Simulation summary

crystal & symmetry & method & remark & polycrystalline longitudinal sound velocity [km s⁻¹] & transverse sound velocity v$_t$ of the polycrystalline aggregate [km s⁻¹] & θ$_D$ from the mean sound velocity [K] & experiment \\
\hline
rock-salt indium(III) nitride & Fm$\bar{3}$m, No. 225 & r2SCAN meta-GGA & - & 6.259 & 3.590 & 509.4 & InN (P63mc): Debye temperature 674 K (300 K) \\
ZnO & F-43m & PBEsol+D3 & - & 5.189 & 1.770 & 264.1 & ZnO (P63mc): longitudinal speed of sound 6.33 km/s, transverse speed of sound 2.86 km/s (298 K), Debye temperature 414 K (calorimetric, T→0 limit from published cryogenic heat capacities) \\
monoclinic Lu$_4$S$_5$O & C2, No. 5 & DFT (PBEsol) & - & 4.282 & 2.108 & 255.2 & - \\
monoclinic Si$_6$Sn$_5$Ge & Cm, No. 8 & PET-OMat-S (machine-learned potential) & - & 4.897 & 2.893 & 319.1 & - \\
monoclinic SnGeSi$_{10}$ & Pm, No. 6 & DFT (PBEsol) & - & 7.207 & 4.246 & 505.1 & - \\
cubic KRbMn$_2$F$_6$ & Fm$\bar{3}$m, No. 225 & DFT (PBEsol) & not the ground state & 5.467 & 2.848 & 387.5 & - \\
orthorhombic GaAl$_5$As$_3$P$_3$ & Pmm2, No. 25 & GFN1-xTB (tight binding) & - & 5.818 & 3.164 & 377.0 & - \\
orthorhombic Li$_9$Bi$_2$Sb & Immm, No. 71 & BLYP & - & 3.478 & 2.082 & 256.6 & - \\